## α-Cs₃Sb₂Cl₉ (space group P321), neutral Cs vacancy (site 2 of 2), 28-atom supercell
PBE results
remark: doubtful: the moment doesn't fit the electron count, so bands are partly filled on this k-mesh
total spin moment ms of the cell: 0.561 μB
highest spin moment of any atom: 0.061 μB

## InGaSbAs (space group P3m1)
PBEsol results
average DOS within approximately ±0.4 eV of the Fermi level: 0.127 states/eV per atom

## Ge₂N₂O (010) surface (space group Cmc2₁), 11.7-Å-thick slab
PBE results
surface formation energy: 1.5 J/m²

## MgZnTe₂ (110) surface (space group Pmc2₁), 11.6-Å-thick slab
HSE06@PBE results
VBM depth below vacuum: 6.0 eV

## Zn2Te3O8 (space group C2/c)
HSE06@PBE results
calculated direct gap Eg,dir: 4.828 eV

## SrCaF₄ (112̄0) surface (space group R3̄m), 5.9-Å-thick slab
HSE06@PBE results
calculated direct gap Eg,dir: 7.299 eV

## Ba₂AgSb (space group Fm3̄m)
PBEsol results
cell length a: 8.179 Å
calculated density: 6.123 g/cm³
average nearest-neighbor distance: 3.541 Å
minimum atomic pair distance r_min: 3.541 Å

## SiGe (space group Pmma), neutral Si vacancy, -1.2% biaxial strain in the (100) plane (cubic {110}), 32-atom supercell, Si-rich conditions
RPBE results
remark: doubtful: it includes the strain energy of another functional's geometry
E_form: 2.4 eV

## hexagonal MoP (112̄0) surface, 9.6-Å-thick slab
optB88-vdW results
calculated bandgap energy: 0.0 eV
expt.: bulk MoP (P-6m2): band gap 0 eV (a metal, no gap)

## B3 ZnO
PBE0@PBE results
calculated bandgap energy: 3.2 eV
expt.: band gap 3.27 eV (zinc blende)

## Sr₂AlNbO₆ (space group P4/mmm)
r2SCAN results
cell length a: 3.931 Å
c lattice constant: 7.791 Å
calculated density: 5.395 g/cm³
average nearest-neighbor distance: 2.083 Å
mean Sr–neighbor distance (12 nearest neighbors): 2.779 Å

## 2H-SiC (space group P63mc), (11-20) surface, 10.8 Å film, hydrogen-capped
PBEsol results
film thickness t between the outermost non-hydrogen atom centers: 9.220 Å
d_min (non-H atoms only): 1.874 Å

## ScTaO4 (space group Cmmm), neutral Sc vacancy, under -3% of biaxial strain in the (100) plane ({110} on the underlying tetragonal axes), 24-atom cell
PBEsol results
remark: doubtful
calculated largest energy gap near the Fermi level: 2.369 eV
calculated HOMO-LUMO energy gap ΔEHL: 0.120 eV

## Mg3ZnO4 (space group Pm-3m), neutral H interstitial, 32-atom cell, from the pure elements
SevenNet-l3i5+D3(BJ) (machine-learned potential) results
E_form: 2.9 eV

## NbWMo₂S₈ (space group P6̄m2)
optB88-vdW results
c33: 61.43 GPa
c44: 12.79 GPa
highest phonon frequency at q = 0 for the cell used in the calculation: 446.8 cm-1

## Sc₂BiO₄Cl (space group P4/mmm), neutral Li at an interstitial site, 32-atom supercell
PBEsol results
remark: doubtful
total spin moment ms of the cell: 0.234 μB
highest spin moment of any atom: 0.016 μB

## Ta₂CS (112̄0) surface (space group R3̄m), 14.6-Å-thick slab
SevenNet-0 (machine-learned potential) results
surface formation energy: 1.5 J/m²

## TaNb₃V₂N₆ (space group P3m1)
WC results
remark: doubtful: it includes the strain energy of another functional's geometry
formation energy: -1.5 eV per atom

## RuCoNi (space group P3m1)
PBEsol results
longitudinal wave velocity of the polycrystalline aggregate: 6.342 km s⁻¹
vt (polycrystal): 3.451 km s⁻¹
θD from the mean sound velocity: 507.2 K

## InAl₂P₃ (space group Imm2), neutral Al antisite on the P site (next to 2 Al and 2 In), pure-element reservoirs, 30-atom supercell
PBEsol results
E_form: 3.6 eV

## Mg3Cd (space group P63/mmc), neutral Cd vacancy, 24-atom cell, Cd-rich
PET-OMAD-S (machine-learned potential) results
E_form: 1.1 eV

## Sr₂CaO₃ (space group P3̄m1), F atom occupying an O lattice site (next to 3 Ca and 3 Sr), -2.4% biaxial strain in the (0001) plane (cubic {111}), 1 in 12 substituted
PBE+D3 results
remark: doubtful
total spin moment ms of the cell: 0.386 μB
highest spin moment of any atom: 0.049 μB

## TaN, (112̄0)-oriented film, ~7 Å thick, outermost Ta replaced by W
PBEsol results
calculated bandgap energy: 0.0 eV

## Y₂Sc₂InN₅ (space group C2/m), neutral Y antisite on the Sc site, pure-element reservoirs, 30-atom supercell
PET-OMat-S (machine-learned potential) results
E_form: 0.4 eV

## MgZn₃O₄ (space group I4̄2m), neutral O vacancy, 32-atom supercell at +2.4% equibiaxial strain parallel to (001), pure elements as reservoirs
PBEsol results
E_form: 4.3 eV

## GeSi₃ (112̄0) surface (space group R3m), d_slab = 11.6 Å, hydrogen termination
r2SCAN results
conduction band minimum below the vacuum level: 3.5 eV

## InGa₃Se₂S₂ (space group P3m1), As atom occupying a S lattice site (next to 3 In), on 1 of 8 sublattice sites
PBE+D3(BJ) results
cell length a: 3.773 Å
c lattice constant: 15.69 Å
average of the 3 shortest interatomic distances from the doping site: 2.587 Å
ΔV_atom/V_atom: 0.042 %

## ZrSi, (010)-oriented film, ~10 Å thick, outermost Zr replaced by Pt
revPBE results
WF: 4.9 eV

## ferroelectric LiNbO₃ (112̄0) surface (space group R3c), 5.1-Å-thick slab
MACE-MPA-0 (machine-learned potential) results
surface formation energy: 0.8 J/m²

## MgCd₂ZnS₄ (010) surface (space group Cm), 10.0-Å-thick slab
PBEsol+D3 results
VBM depth below vacuum: 6.2 eV

## C (space group R3̄m), nanosheet, 3-layer
rev-vdW-DF2 results
cleavage energy: 0.4 J/m²

## BaSrRhO₄ (space group I4mm)
MACE-MPA-0 (machine-learned potential) results
atomic volume: 15 Å3/atom